Calculated properties

Compound; Space group; System; Theory; Remark; Result; lab value
MgGeO₃; Cm, no. 8; +1.5% shear deformation between [010] and [100]; DFT-LDA; -; calculated energy band gap 0.00 eV; unstrained MgGeO3 (Pbca): optical gap = 5.68 eV (polycrystal, 295 K, diffuse reflectance)
CoCu₂In; P4/mmm, no. 123; -; GGA-PBE; -; volume per atom 13.7 Å^3/atom; -
Mo5RuAl2; P-4m2; -; SevenNet-0 (machine-learned potential); without LO-TO splitting; ω_max(Γ) 296 cm⁻¹; -
ordered Si₀.₅Ge₀.₅; Pmma, no. 51; -; Tersoff (force field); without LO-TO splitting; ω_max(Γ) 511 cm⁻¹; Si0.5Ge0.5 (diamond-type random alloy, Fd-3m): highest zone-centre phonon = 490 cm⁻¹ (film, 300 K, Raman scattering)
delafossite CuLaO2; R-3m; -; GGA-PBEsol; -; "lowest optical phonon frequency at Γ (imaginary shown as negative) 113.2 cm⁻¹; direction-averaged optical dielectric constant 4.924; polarization-averaged long-wavelength refractive index 2.219; birefringence (ne − no) -0.119"; -
AgPd6AuSn4; C2/m; +2% biaxial strain in the (001) plane; GGA-PBEsol; -; "cell parameter a 14.06 Å; lattice constant b 4.641 Å; unit cell dimension c 7.782 Å; density 11.50 g/cc; mean nearest-neighbour distance 2.713 Å; distance from silver to the closest atom in its first coordination shell 2.830 Å"; -
NbMoS4; P-3m1; -; DFT-LDA; doubtful; DOS within ~0.4 eV of EF 0.353 states/eV per atom; -
ordered Sc₀.₅Ga₀.₅N; R3̄m, no. 166; -; GGA-PBEsol; -; volume per atom 10.3 Å^3/atom; -
ordered Na₀.₇₅Li₀.₂₅Cl; P4̄3m, no. 215; -; DFT-LDA; -; heat of formation -1.88 eV atom⁻¹; -
CdSnO3; C2/m; +2.4% uniaxial strain along [010], other dimensions held; TPSS; -; electron effective mass m* 0.19 m₀; -
Al5PAs3Sb; Imm2; -1.2% biaxial strain in the (001) plane; GGA-PBE; -; "cell parameter a 4.044 Å; lattice constant b 4.044 Å; unit cell dimension c 29.22 Å; density 3.562 g/cc; mean nearest-neighbour distance 2.476 Å; distance from phosphorus to the closest atom in its first coordination shell 2.419 Å"; -
Ti4Co7Ge6; Im-3m; -; GGA-PBE; doubtful: it includes the strain energy of another functional's geometry; heat of formation -0.47 eV atom⁻¹; -
In4Te2SeS; -; sheet; GGA-PBE; -; "cell parameter a 4.203 Å; lattice constant b 7.270 Å; mean nearest-neighbour distance 2.735 Å; thickness t measured between outermost atomic centres 5.515 Å"; -
LiNa₂CuSe₂; P6̄m2, no. 187; -0.5% isotropic strain within the (0001) plane; GGA-PBEsol; -; volume per atom 19.6 Å^3/atom; -
Ag3In3BiSb; Pmm2; -; GGA-PBEsol; -; "density 8.827 g/cc; mean nearest-neighbour distance 2.911 Å; cell parameter a 4.424 Å; lattice constant b 6.013 Å; unit cell dimension c 7.063 Å; avg. NN distance at the Bi site (6 neighbors) 3.091 Å"; -
AlB₃N₄; Imm2, no. 44; under an applied pressure of 1.5 GPa; PBE+D3(BJ); -; "cell parameter a 2.633 Å; lattice constant b 12.71 Å; unit cell dimension c 4.699 Å; density 2.437 g/cc; mean nearest-neighbour distance 1.497 Å; distance from aluminum to the closest atom in its first coordination shell 1.659 Å"; -